Calculated properties

- rock-salt KCl [Fm-3m]: PET-MAD, harmonic, on a structure that the potential relaxed and DFT didn't long-wavelength transverse optical (TO) phonon frequency 147 cm⁻¹ [experiment: zone-centre TO phonon 141 cm⁻¹ (NaCl structure, 300 K, inelastic neutron scattering)]
- orthorhombic HfSrO3 [Pnma]: r²SCAN enthalpy of formation -3.7 eV/atom [experiment: formation enthalpy -1784 kJ/mol (298 K, Kubaschewski's thermochemical tables)]
- ZrSiO4 [I41/amd]: r²SCAN lattice constant c 5.987 Å [experiment: a = 6.604, c = 5.979 Å (zircon, powder, synthetic, undoped, X-ray diffraction)]
- SmAlO3 [Pnma]: AM05 cell volume per atom 10 Å³ per atom [experiment: volume 10.46 Å³/atom (diffraction)]